Simulation summary

formula & space group & theory & bulk elastic modulus [GPa] & lab value \\
\hline
half-Heusler CoSbZr & - & DFT (r2SCAN) & 146 & bulk modulus = 135 GPa \\
Ba3BiN & R-3m & r2SCAN+rVV10 & 31 & - \\
AlC2NSi2 & R3m & DFT (r2SCAN) & 220 & - \\
P4Se3 & Pnma & r2SCAN+rVV10 & 9 & - \\
MgS3Sc2 & Immm & r2SCAN+rVV10 & 99 & - \\
ordered K0.5Na0.5AlTe2 & P4/mcc & DFT (r2SCAN) & 22 & - \\
Ag2GeMgTe4 & I-42m & r2SCAN+rVV10 & 45 & - \\
AlCaLaSi2 & Pnma & DFT-PBEsol & 70 & - \\
Pt4SiTh & P6/mmm & DFT-PBEsol & 209 & - \\
AsCs2O6SbSr2 & P-3 & DFT (r2SCAN) & 33 & - \\
ordered KIn0.5Ga0.5Sn2 & Cc & DFT (r2SCAN) & 35 & - \\
As2BaCo2O8 & R-3 & r2SCAN+U & 67 & - \\
OsS2Si2 & P21/c & DFT (r2SCAN) & 152 & - \\
Ir2RhSn3 & Pmc21 & DFT (r2SCAN) & 164 & - \\
HfNb & Pm-3m & DFT (r2SCAN) & 91 & - \\
PbPdTi & F-43m & DFT (r2SCAN) & 119 & - \\
OsPtSb2Zr2 & I-42d & DFT (r2SCAN) & 154 & - \\
As6MoTa4Ti & P-6m2 & DFT (r2SCAN) & 171 & - \\
As2Zn & Pna21 & DFT (r2SCAN) & 61 & As2Zn (P21/c): bulk modulus = 56 GPa \\
STe2Ti2 & R-3m & r2SCAN+rVV10 & 44 & - \\
IrScTe3 & Pca21 & DFT (r2SCAN) & 68 & - \\
B4W & P63/mmc & DFT (r2SCAN) & 305 & B4W (hexagonal hP10, P63/mmc): bulk modulus = 262.5 GPa (single crystal, 295 K, single-crystal X-ray diffraction under pressure to 54 GPa) \\
SnGeSe2 & R3m & r2SCAN+rVV10 & 38 & - \\
CrLiO4Pd & P4122 & r2SCAN+U & 130 & - \\